Computed values

1. InNi2SbZr2 [I-42d]: PET-OMat-S (machine-learned potential) elastic constant C44 59.53 GPa, highest zone-centre vibration of the computed cell 222.6 cm⁻¹, Poisson's ratio (Hill average) 0.239, longitudinal speed of sound in a polycrystal 5.082 km/s, transverse speed of sound in a polycrystal 2.977 km/s, elastic Debye temperature 366.6 K
2. AlCo2GaIr2Ti2 [P-4m2], Mn_Ti (site 1 of 2), substitution level 1/8: SevenNet-l3i5 (machine-learned potential) (remark: doubtful: it relaxed to a cell whose proportions differ from the given one's by over 8%) substitution energy 1.13 eV
3. AlTe [Fm-3m]: r²SCAN volume 24.9 Å³ per atom
4. SSe3SnTa [P3m1], I_S, substitution level 1/4: r2SCAN+D3(BJ) substitution energy -0.09 eV
5. AsGa [P42/mnm], Ge_As, substitution level 1/16: MACE-MPA-0 (machine-learned potential) substitution energy 0.77 eV
6. wurtz-stannite Cu2HgS4Si, Zr_Hg, substitution level 1/4: DFT-LDA (remark: doubtful: it includes the strain energy of another functional's geometry) substitution energy -1.07 eV
7. Br5Na3Tl2 [C2/m]: r²SCAN hole mass (harmonic mean over directions) 1.002 m_e
8. Hf3In3Ti2 [P63/mcm], (10-10) surface, t_film = 14.2 Å: r2SCAN+SOC density of states within about 0.2 eV of the Fermi level 1.153 states/eV per atom
9. Mg6MnGa2 [P-62m], (10-10) surface, 6.9 Å film: DFT-LDA (remark: not the ground state) work function 4.06 eV
10. Si6Sn [C2/m]: TASK calculated widest gap near the Fermi level 0.555 eV, calculated gap between filled and empty levels 0.555 eV
11. B19 PdTi, Hf_Ti, substitution level 1/16: r²SCAN substitution energy -0.12 eV
12. InNbO4 [C2/m]: HSE calculated band gap 5.15 eV
13. Fr6H2BrF3 [Cm]: HSE volume 35.5 Å³ per atom
14. ordered Ga0.25Al0.75N [Cc], B_Ga, substitution level 1/4: HSE calculated widest gap near the Fermi level 4.445 eV, calculated gap between filled and empty levels 4.445 eV; vs observed: Ga0.25Al0.75N (alloy, wurtzite, P63mc): band gap = 5.25 eV (film, 300 K, deep-UV photoluminescence)
15. La3O6Y [R-3], N_O (site 1 of 2), substitution level 1/24: r2SCAN+D3(BJ) substitution energy 5.61 eV
16. Bi4Ti [C2/c], (001) surface, t_film = 6.8 Å: HISS (remark: doubtful) electron affinity 4.33 eV